First-principles data

DFT (PBEsol) predicts that BGaInN₄Sc (space group P2/m) (remark: without LO-TO splitting) has a maximum zone-center phonon frequency (no LO-TO splitting) of 1628 1/cm. PBE+D3(BJ) predicts that ε-InSe (space group P-6m2) (remark: without LO-TO splitting) has a maximum zone-center phonon frequency (no LO-TO splitting) of 223 1/cm. As measured, InSe (P-6m2) has a highest zone-centre phonon of 226 cm⁻¹ (Raman scattering). DFT (PBEsol) predicts that Hg2SSe (space group P4/mmm) (remark: without LO-TO splitting) has a maximum zone-center phonon frequency (no LO-TO splitting) of 193 1/cm. DFT (PBEsol) gives O₂Zr (space group P4₂/nmc) (ε = +3.6% along [110], all other strain components zero) (remark: without LO-TO splitting) a maximum zone-center phonon frequency (no LO-TO splitting) of 621 1/cm. Experiment gives unstrained O2Zr (tetragonal, P42/nmc) a highest zone-centre phonon of 648 cm⁻¹ (powder, Raman spectroscopy). PET-MAD-S 1.6 (machine-learned potential) predicts that ordered Ti₀.₅Hf₀.₅C (space group P6₃mc) (remark: without LO-TO splitting) has a maximum zone-center phonon frequency (no LO-TO splitting) of 688 1/cm. DFT (PBEsol) predicts that ordered Si₀.₅Ge₀.₅ (space group P6₃mc) (remark: without LO-TO splitting) has a maximum zone-center phonon frequency (no LO-TO splitting) of 482 1/cm. Measurements on Si0.5Ge0.5 (diamond-type random alloy, Fd-3m) find a highest zone-centre phonon of 490 cm⁻¹ (film, 300 K, Raman scattering). DFT (PBEsol) gives Hg2SeTe (space group R3m) (on the lattice of Cd2SeTe) (remark: without LO-TO splitting) a maximum zone-center phonon frequency (no LO-TO splitting) of 169 1/cm. DFT (PBEsol) gives CdCl₆HgK₂ (space group P4/mmm) (remark: without LO-TO splitting) a maximum zone-center phonon frequency (no LO-TO splitting) of 255 1/cm. Stillinger-Weber (force field) predicts that beta-HgS (space group F-43m) (remark: without LO-TO splitting) has a maximum zone-center phonon frequency (no LO-TO splitting) of 349 1/cm. Experiment gives HgS (F-43m) a highest zone-centre phonon of 177 cm⁻¹ (film, optical spectra). DFT-LDA gives ordered GaP₀.₇₅As₀.₂₅ (space group P-4m2) (under biaxial strain of -0.8% in the (001) plane) (remark: without LO-TO splitting) a maximum zone-center phonon frequency (no LO-TO splitting) of 384 1/cm. DFT (r2SCAN) predicts that Ge₂Rh₃Se₂ (space group R-3m) (remark: without LO-TO splitting) has a maximum zone-center phonon frequency (no LO-TO splitting) of 310 1/cm. CHGNet 0.3.0 (machine-learned potential) gives HfGeSiO6 (space group P2) (remark: without LO-TO splitting) a maximum zone-center phonon frequency (no LO-TO splitting) of 1046 1/cm.